Formula; Space group; experimental value; Method; Result
WMo2Br12; P-31m; -; r2SCAN+U+rVV10 shifted to the HSE06 gap; "calculated onset energy in excess of the band gap Eg 0.03 eV; photon energy at which the direct absorption coefficient reaches 10 μm⁻¹ 1.55 eV; direct absorption coefficient at 589 nm 23 per μm; ideal PCE at 0.5 μm absorber thickness (direct transitions only) 32.0 %"
Ba6AsS2I3; C2/m; -; r2SCAN+rVV10; volume 37.9 A^3/atom
ScCuAl2; Cmcm; -; r2SCAN; "L* 80; CIELAB a* 1; color parameter b* 3; C*ab 3"
Ti4Pd15Au; P4/mmm; -; r2SCAN; ΔEf -0.57 eV atom⁻¹
beryllium sulfide; P63mc; -; r2SCAN; "electron effective mass for density of states calculations 1.1 m0; effective density of states for electrons at room temperature 2.9e+19 per cm³; energy distance from the lowest conduction band to the next 0.00 eV; effective mass (holes) 1.2 m0; valence band DOS mass 1.9 m0; effective density of states at the valence band edge at room temperature 6.8e+19 per cm³"
Ti3V2Mn3; Immm; -; r2SCAN; "logarithmic volume derivative of the magnetic moment 6.13; bulk modulus B 104 GPa"
MgAgAu14; P4/mmm; -; r2SCAN; ΔEf -0.12 eV atom⁻¹
C10H10N4; P-1; -; r2SCAN+rVV10; "energy above the hull (EAH) 159 meV per atom; crystal binding energy relative to isolated atoms 5.03 eV atom⁻¹; ρ 1.47 g cm⁻³"
Sr3Mg2Cu2Sb4; P-3m1; -; r2SCAN+rVV10; "mean net atomic charge of Sr from Bader analysis 1.42 e; mean net atomic charge of Mg from Bader analysis 1.56 e; mean net atomic charge of Cu from Bader analysis -0.24 e; mean net atomic charge of Sb from Bader analysis -1.73 e"
Cs3TlMg2Br8; P-3m1; -; r2SCAN+rVV10; "effective mass of holes in the a–b plane 2.8 m0; hole effective mass along the c axis 5.0 m0"
AgAuO2; C2/m; -; r2SCAN+rVV10; conduction-band effective mass 1.20 m0
Mn3Rh4Si; I4/mmm; -; r2SCAN; "local magnetic moment on Rh 0.48 Bohr magnetons; local magnetic moment on Si -0.05 Bohr magnetons"
Sc6CS3; P21/c; -; r2SCAN; "mean Bader atomic volume of scandium 13.5 Å^3; mean Bader atomic volume of carbon 20.7 Å^3; mean Bader atomic volume of sulfur 25.2 Å^3"
NiWO4; C2/m; NiWO4 (P2/c): optical gap 3.0 eV (from a Tauc plot that assumes an indirect gap, at room temperature, by optical absorption, on a platelet of compacted powder); r2SCAN+U; calculated Eg 3.72 eV
ordered Zr0.5Ti2.5Mn2; P4/mmm; -; r2SCAN; "imaginary part of the dielectric constant due to interband transitions at 3 eV 21; imaginary part of the dielectric constant due to interband transitions at 5 eV 9.6"
LaMg2Pd9; P4/mmm; -; r2SCAN; "R(450 nm) 54 %; R(550 nm) 52 %; R(633 nm) 49 %; R(650 nm) 50 %"